Computed values

Crystal & Symmetry & Case & Theory & Remark & Result & experiment \\
\hline
KAlGe & P-6m2 & - & MACE-MPA-0 (machine-learned potential) & without LO-TO splitting & top optical phonon 339 cm⁻¹ & - \\
TaRh2Al & I4/mmm & - & HISS & - & calculated band gap 0.00 eV & - \\
PbCdSn2Se4 & C2/m & - & HSE & - & calculated smallest direct gap 0.971 eV & - \\
Sr2CdS3 & Immm & - & GGA-PBEsol & - & shear modulus (Hill average) 27.05 GPa; Young's modulus (Hill average) 70.41 GPa; Poisson's ratio (Hill average) 0.301; longitudinal speed of sound in a polycrystal 4.662 km/s; transverse speed of sound in a polycrystal 2.485 km/s & - \\
In3AlPAs3 & R3m & uniaxial strain ∥ [1-100]: -3% & HSE & - & lowest optical phonon at the zone centre (negative if imaginary) 38.68 cm⁻¹ & - \\
GaBAs2 & R3m & under 5 GPa & TASK & - & calculated smallest direct gap 1.062 eV & - \\
LuGa2AlO6 & R-3 & - & HSE & - & volume 10.8 Å³ per atom & - \\
HfMo4Se10 & P-3m1 & using the HfSn4Se10 cell parameters & rVV10 & doubtful: two programs disagree under rVV10 & density of states within about 0.4 eV of the Fermi level 0.629 states/eV per atom; spin polarisation near the Fermi level 73.92 %; largest spin moment on one atom 1.880 μB & - \\
sodium oxide & P-3m1 & - & r2SCAN+rVV10 & - & density 2.004 g/cm³; mean distance to the nearest neighbour 2.276 Å; lattice constant a 3.634 Å; lattice constant c 4.490 Å; mean distance from the Na site to its 3 nearest neighbours 2.276 Å & Na2O (Fm-3m): density 2.395 g/cm³ \\
FeB-type hafnium monosilicide & - & - & r²SCAN & without LO-TO splitting & top optical phonon 408 cm⁻¹ & - \\
ordered Sc0.5Al0.5N & C2/m & - & GGA-PBEsol & - & lowest optical phonon at the zone centre (negative if imaginary) 217.6 cm⁻¹; mean lattice thermal conductivity at 300 K 12.77 W/(m K); mean lattice thermal conductivity at 300 K with a single isotope of each element 12.77 W/(m K) & - \\
Na2HgGeSSe3 & Cm & - & HSE & - & hole mass (harmonic mean over directions) 0.990 m_e & - \\
BeCdGeO4 & I-4 & - & r²SCAN & - & mean electronic relative permittivity 3.353; long-wavelength refractive index (mean over directions) 1.831; birefringence (extraordinary less ordinary index) -0.043 & - \\
MnP-type palladium monosilicide & - & (001)-plane biaxial strain: -3% & r²SCAN & - & volume 14.3 Å³ per atom & unstrained PdSi (Pnma): volume 14.65 Å³/atom (diffraction) \\
ScWN3 & P21/m & - & B3PW91 & - & calculated smallest direct gap 2.436 eV & - \\
Sn2Pb5Si & P3m1 & - & WC & - & calculated band gap 0.00 eV & - \\